According to r2SCAN, RbBiSeTe [R3m] (on the lattice of RbBiSTe) has a softest optical mode frequency at q = 0 (negative if unstable) of 56.63 cm-1, an average high-frequency dielectric constant of 9.160 and a directionally averaged long-wavelength refractive index of 3.027.
At the PBEsol level, La₂CoNiO₆ [R3̄] (+2.4% shear strain between [11-20] and [1-100]) (remark: doubtful) shows a softest optical mode frequency at q = 0 (negative if unstable) of 24.61 cm-1.
At the HSE06 level, MgZrN₂ [I4₁/amd] shows a softest optical mode frequency at q = 0 (negative if unstable) of 179.1 cm-1.
According to PBEsol, RbPCl₆ [C2/m] has a softest optical mode frequency at q = 0 (negative if unstable) of 30.04 cm-1.
According to PBEsol, ordered InAs₀.₈Sb₀.₂ [R3m] (at 1.5 GPa) has a softest optical mode frequency at q = 0 (negative if unstable) of 25.47 cm-1.
According to PBEsol, GaInAsSb [P3m1] (+1.5% biaxial strain in the (11-20) plane) has a softest optical mode frequency at q = 0 (negative if unstable) of 26.15 cm-1.
According to SevenNet-l3i5 (machine-learned potential), CaMgGa2 [Fm-3m] has a softest optical mode frequency at q = 0 (negative if unstable) of 111.3 cm-1.
According to PBEsol, PbGe₃Si [Imm2] (+3% uniaxial strain along [010]) has a softest optical mode frequency at q = 0 (negative if unstable) of 30.00 cm-1.
According to r2SCAN, Li3Sc3Ag3Al2Ga [Imm2] (+1% biaxial strain in the (001) plane, other dimensions held) has a softest optical mode frequency at q = 0 (negative if unstable) of 67.27 cm-1.
At the PBEsol level, CsRbS [F-43m] shows a softest optical mode frequency at q = 0 (negative if unstable) of 71.28 cm-1, an average high-frequency dielectric constant of 3.456, an average κ_L at 300 K of 1.343 W/mK, a Tr(κ_L)/3 at 300 K with zero isotopic mass variance of 1.345 W/mK, a directionally averaged long-wavelength refractive index of 1.859 and an optical birefringence (extraordinary minus ordinary) of 0.000.
At the LDA level, AlB2-type VB2 [P6/mmm] (-1.5% uniaxial strain along [0001]) shows a softest optical mode frequency at q = 0 (negative if unstable) of 506.9 cm-1.
At the r2SCAN level, Au₃TaTe₄ [P4̄3m] shows a softest optical mode frequency at q = 0 (negative if unstable) of 34.36 cm-1, an average κ_L at 300 K of 1.664 W/mK and a Tr(κ_L)/3 at 300 K with zero isotopic mass variance of 1.667 W/mK.
According to r2SCAN, Na2WOCl5 [I4mm] has a softest optical mode frequency at q = 0 (negative if unstable) of -74.60 cm-1.
According to r2SCAN, RbKPdBr₄ [Pmmm] has a softest optical mode frequency at q = 0 (negative if unstable) of 50.60 cm-1, an average high-frequency dielectric constant of 2.895 and a directionally averaged long-wavelength refractive index of 1.702.
According to PBEsol, Sc₄GeO₈ [C2/m] has a softest optical mode frequency at q = 0 (negative if unstable) of 102.4 cm-1, an average high-frequency dielectric constant of 4.442 and a directionally averaged long-wavelength refractive index of 2.108.
At the PBEsol level, monoclinic Sc₂O₃ (+1.5% uniaxial strain along [001], other dimensions held) shows a softest optical mode frequency at q = 0 (negative if unstable) of 111.3 cm-1, an average high-frequency dielectric constant of 5.066 and a directionally averaged long-wavelength refractive index of 2.251. Experimentally, unstrained Sc2O3 (Ia-3) has an electronic permittivity of 4 (from n squared) and a refractive index of 1.9943 (single crystal, at 589.3 nm, small-prism refractometry).